BaGeO3 (space group Cmc21) by HSE06 => atomic volume 17.6 Å³/atom
CeRuTe (space group F-43m) by r2SCAN => atomic volume 23.6 Å³/atom
CaLaAu2Pb2 (space group P-4m2) by r2SCAN => atomic volume 28.5 Å³/atom
SnP2S6 (space group R3) by DD-r²SCANH with spin-orbit coupling => calculated band gap 2.51 eV [measured: band gap = 2.3 eV (layered rhombohedral R3, single crystal, UV-Vis-NIR transmission)]
CeBC3 (space group Pbam) by PBE => enthalpy of formation -0.23 eV per atom
Ni3TeO6 (space group R3) by r²SCANh => calculated band gap 3.08 eV [measured: band gap = 2.6 eV (single crystal, optical transmittance)]
CaHg6F8 (space group R-3m) by HSE06 => calculated band gap 2.28 eV
CdI2 (space group R-3m) by HSE06+D3 => calculated direct band gap 3.36 eV, density 5.93 g/cm3 [measured: CdI2 (P63mc): smallest direct gap = 3.8 eV (at an unstated temperature, by optical reflectivity, on a single crystal); CdI2 (α): density = 5.67 g/cm³]
RbLu2F7 (space group Cmmm) by PBE => density 5.53 g/cm3, formation energy ΔE_cp relative to the most competing phases -16 meV/atom, E_coh 5.54 eV per atom
CsMnF4 (space group P4/n) by r²SCAN+rVV10 => calculated band gap 1.40 eV
I (space group Cmce) by PBE => calculated direct band gap 1.07 eV
Li3FeN2 (space group Ibam) by r²SCAN+rVV10 => maximum on-site magnetic moment 2.95 μ_B, μ_0M 0.00 T, energy by which FM order is favored over the best competing order -747 meV per magnetic atom